* vacancy-ordered double perovskite cesium tellurium chloride in Fm-3m, -1% axial strain in the [110] direction: DFT (PBEsol) average volume per atom 31.4 A^3/atom [experiment: unstrained Cs2TeCl6 (Fm-3m): volume = 31.69 Å³/atom (diffraction)]